DFT results

Compound & Symmetry & Case & Theory & Result & measured \\
\hline
Co$_3$RhSn$_3$Ge$_3$Te$_6$ & R-3 & temperature: 300, bands: hse06, carriers: electrons, doping: 19 & r²SCAN's bands fitted to HSE06's (with spin-orbit coupling) & band gap of the bands used, in HSE06 with spin-orbit coupling 0.92 eV & - \\
NbV$_3$O(111) slab & P4/mmm & - & PBEsol & work function 3.66 eV & - \\
r-BN & R3m & - & r²SCAN+rVV10 & shear modulus 102 GPa; Young's modulus 248 GPa & BN (hexagonal, P63/mmc): Young's modulus 84 GPa (ceramic); BN (zincblende, F-43m): shear modulus 399 GPa (single crystal, Brillouin scattering) \\
Ta$_2$NbRh & Fm-3m & - & revTPSS & formation energy -0.27 eV/atom & - \\
Sc2Ga2Hf5O16 & C2/m & (100) surface & r2SCAN & surface energy 1.05 J/m2 & - \\
La$_3$AuIn$_2$ & P-3m1 & - & r²SCAN, from the optical spectrum & plasma energy of the free electrons 3.11 eV & - \\
ZnGe$_5$As$_2$ & P-4m2 & temperature: 150 & r2SCAN & share of the heat-carrying phonons' scattering that is by four-phonon collisions at 150 K by the Boltzmann equation in r2SCAN 4.0 %; free path beyond which half of the heat is carried at 150 K by the Boltzmann equation in r2SCAN 619.0 nm & - \\
MnCoGe & Ima2 & (110) surface & r2SCAN & surface energy 1.53 J/m2 & - \\
CdAs2 & C2221 & (130) surface & r2SCAN & surface energy 0.39 J/m2 & - \\
PtSbAs & P213 & (100) surface & r²SCAN+rVV10 & ionization energy 5.02 eV & - \\
PbBiFeTiO$_6$ & R3 & - & r²SCAN+U & calculated band gap 2.35 eV & - \\
Sc$_7$Se$_6$S & R-3 & - & r2SCAN & net magnetic moment 0.00 μB/atom & - \\
La6Al14Sn20Sb19 & P-3m1 & gap: HSE06, wavelength: 365, period: 100, width: 30, height: 150 & Meep, on r²SCAN & wire-grid extinction ratio at 365 nm 54.6 dB; wire-grid transmittance at 365 nm 59 % & - \\
Sr$_3$SnI$_2$ & C2/c & - & strained cells' stresses (r²SCAN+rVV10) & longitudinal modulus, as AMSET was given it 41 GPa & - \\
K$_2$BaPdV$_2$O$_8$ & P-1 & - & r²SCAN+rVV10 & volume 15.5 Å³/atom & - \\
Ba$_2$YCu & Cmcm & - & r2SCAN & volume 42.6 Å³/atom & - \\
PdCu$_3$Be$_4$ & I4/mmm & - & r2SCAN & net magnetic moment 0.00 μB/atom & - \\
ordered PtSe$_{0.25}$S$_{0.75}$ & P-4m2 & - & r2SCAN & formation energy -0.49 eV/atom & - \\
epsilon-Cu$_{15}$Si$_4$(100) slab & - & - & r2SCAN & surface energy 1.62 J/m2 & - \\
NaBC$_5$ & P-6m2 & bands: hse06, direction: fastest, kelvin: 300, field: 100, length: 50 & ensemble Monte Carlo (on r²SCAN's valleys corrected by HSE06) & maximum drift velocity of electrons 3.12 10⁷ cm/s; field at which electrons reach 90% of their maximum velocity 22 kV/cm; fall of the electrons' velocity between the field of its maximum and twice that field 6 %; drift velocity of electrons at 100 kV/cm 2.92 10⁷ cm/s; mean energy of electrons at 100 kV/cm 0.475 eV; mean velocity of electrons over their first 50 nm at 100 kV/cm 4.12 10⁷ cm/s & - \\
Zr$_6$RuSi$_2$ & P-62m & - & r2SCAN & volume 19.7 Å³/atom & - \\
Hg2CdSeS2 & Cmc21 & - & an independent-particle absorption spectrum (r²SCAN+rVV10, shifted to HSE06's gap) & calculated height of the onset of absorption above the band gap 0.04 eV; birefringence at 589 nm 0.022; refractive index at 589 nm 2.73 & - \\
Mg$_2$Al$_2$C$_2$S & R-3m & - & HSE06+D3 & volume 12.4 Å³/atom & - \\
LiGaSi$_5$As$_6$ & P31m & - & r2SCAN & calculated band gap 0.98 eV & - \\